We ran WC on Mn3PtPdNi7 (space group Pmmm) and found that its DOS near E_F (about ±0.4 eV) is 1.085 states/eV per atom, its spin polarization near the Fermi level is 4.81 % and its maximum spin magnetic moment on a single atom is 3.261 μ_B.
We ran SCAN on 3R-InAgO2 ([1-100]–[11-20] shear strain: +1.12%) (remark: doubtful) and found that its hole conductivity effective mass (directional harmonic mean) is 1.099 m0.
We ran HSE06+D3(BJ) on niobium disulphide (space group P63/mmc) (P63/mmc starting geometry) and found that its DOS near E_F (about ±0.4 eV) is 0.465 states/eV per atom, its Hill-averaged shear modulus G_H is 51.53 GPa, its Young's modulus (Voigt–Reuss–Hill average) is 122.0 GPa, its elastic tensor component C11 is 210.0 GPa, its elastic tensor component C12 is 54.92 GPa and its elastic tensor component C13 is 10.88 GPa.
We ran HSEsol on Fe6Co (space group R-3m) (at 4.5 GPa) and found that its DOS near E_F (about ±0.2 eV) is 0.432 states/eV per atom, its spin polarization near the Fermi level is -56.48 % and its maximum spin magnetic moment on a single atom is 2.978 μ_B.
We ran r2SCAN on ScInGaAlAs4 (space group Pm) (at 1 GPa) (remark: doubtful) and found that its effective mass of electrons is 0.13 m0.
When wurtz-stannite CZSiS is calculated with DD-r2SCANH, the energy at which optical absorption first reaches 10 per micrometre is 4.060 eV, the optical reflectivity at a wavelength of 589 nm is 19.52 %, the refractive index at a wavelength of 589 nm is 2.583, the extinction coefficient k at 589 nm is 0.000, the refractive index at a wavelength of 193 nm is 2.757 and the extinction coefficient k at 193 nm is 1.183.
We ran AM05 on Fe6C3N2 (space group R-3m) (at 2 GPa) and found that its DOS near E_F (about ±0.4 eV) is 0.860 states/eV per atom.
When C2H5Cl (space group P21/c) (at 2 GPa) is calculated with B3PW91, the theoretical E_g (direct) is 7.485 eV.
When Y2PdSi (space group P21/m) is calculated with r2SCAN, the DOS near E_F (about ±0.2 eV) is 0.333 states/eV per atom.
When Hf4Pt4TlInSb2 (space group I-4) is calculated with PBEsol, the energy at which optical absorption first reaches 10 per micrometre is 1.661 eV, the optical reflectivity at a wavelength of 589 nm is 52.26 %, the refractive index at a wavelength of 589 nm is 5.657, the extinction coefficient k at 589 nm is 1.754, the refractive index at a wavelength of 193 nm is 1.845 and the extinction coefficient k at 193 nm is 2.692.
When Ti2Cl3Br3 (space group Amm2) is calculated with vdW-DF3-opt1 (remark: doubtful: the gap is so narrow that the bands may be crossed or inverted), the theoretical E_g (direct) is 0.054 eV.
When MoMnFeZn (space group F-43m) (-3% biaxial strain in the (001) plane) is calculated with PBEsol+DMFT, the maximum dynamically screened moment of a d shell in the paramagnetic state is 0.899 μ_B, the max. d-shell μ_inst is 2.133 μ_B and the quasiparticle mass renormalization is 1.756.
We ran HISS on Cu2Sb-type manganese aluminum germanide (space group P4/nmm) ((001) plane strained biaxially by -1.5%) and found that its theoretical band gap is 0.00 eV. Experimentally, unstrained MnAlGe (P4/nmm) has a band gap of 0 eV (metallic, no gap).
When chalcopyrite ZGP ((110) plane strained biaxially by -0.5%) is calculated with TASK, the theoretical E_g (direct) is 2.114 eV. In experiments on unstrained ZnGeP2 (chalcopyrite, I-42d), the smallest direct gap is 2.37 eV (298 K).
We ran r2SCAN on RuAl2 (space group I4/mmm) ((100) plane strained biaxially by +1.5%) and found that its strain energy per atom is 6.505 meV atom⁻¹ and its mean in-plane stress σ_∥ (positive = tensile) is 5.074 GPa.
When TiSn3S7Te (space group P3m1) (+1.2% uniaxial strain along [11-20]) is calculated with MS0 (remark: doubtful: the average over energy may be far from the value at the Fermi level itself, and can even change the other way), the DOS near E_F (about ±0.4 eV) is 0.267 states/eV per atom.
When Sc3Ga (space group Immm) is calculated with r2SCAN, the E_f is -0.38 eV per atom.
When Cs2FeBrF6 (space group I4/mmm) (under uniaxial strain of +2.4% in the [110] direction) is calculated with r2SCAN, the magnetic moment is 0.50 μB/atom.
When MgSn2Se3 (space group C2/m) (atomic ordering with Imm2 symmetry) is calculated with HSE06, the theoretical band gap is 0.43 eV.
When Ag2CdGeS2Se2 (space group Fmm2) is calculated with MACE-MPA-0+D3(BJ) (machine-learned potential), the volume per atom is 24.4 Å3/atom.
When ZnLa2C2 (space group I4/mmm) is calculated with MACE-MPA-0 (machine-learned potential), the E_f is -0.04 eV per atom.
We ran MS2 on VSi (space group Fm-3m) and found that its volume per atom is 14.3 Å3/atom.
We ran r2SCAN+rVV10 on HgSnS (space group Cmcm) (at 0.5 GPa) and found that its DOS near E_F (about ±0.2 eV) is 0.081 states/eV per atom.
We ran SOGGA11 on CdHg3ZnTe5 (space group R3m) and found that its effective mass of electrons is 0.05 m0.
When Ga5Al2N7 (space group Imm2) (Imm2 ordering, 48% unlike pairs) is calculated with GFN1-xTB (tight binding), the volume per atom is 12.7 Å3/atom.
When Fe2WCSn (space group P4/mmm) (on the lattice of Fe2CrCSn) is calculated with r2SCAN+SOC, the DOS near E_F (about ±0.2 eV) is 0.519 states/eV per atom, the maximum spin magnetic moment on a single atom is 2.153 μ_B and the max. abs. orbital moment on a single atom is 0.065 μ_B.
We ran HLE17 on LiLaS2 (space group R-3m) and found that its hole conductivity effective mass (directional harmonic mean) is 1.631 m0.
When Ba2LaCoO6 (space group Fm-3m) (+2% biaxial strain in the (001) plane) is calculated with vdW-DF2, the DOS near E_F (about ±0.2 eV) is 0.575 states/eV per atom, the spin polarization near the Fermi level is -99.58 % and the maximum spin magnetic moment on a single atom is 1.290 μ_B.
We ran PBEsol on germanium oxide (space group Pa-3) and found that its bulk elastic modulus is 258 GPa. In the lab, GeO2 (P42/mnm) shows a bulk modulus of 259 GPa (single crystal, ultrasonics).
We ran rMS-RPBEl on MnPtCo2 (space group P4/mmm) and found that its DOS near E_F (about ±0.2 eV) is 0.990 states/eV per atom, its average Fermi velocity is 3.462 10⁵ m/s, its spin polarization near the Fermi level is -12.29 % and its maximum spin magnetic moment on a single atom is 3.219 μ_B.
When C8H10N2 (space group P21/c) is calculated with r2SCAN+D3(BJ), the volume per atom is 8.6 Å3/atom. As measured, it has a volume of 9.35 Å³/atom (295 K, diffraction).
We ran r2SCAN on 3R-LaCuO2 (+3% biaxial strain in (11-20), no Poisson relaxation) and found that its effective mass of electrons is 0.85 m0.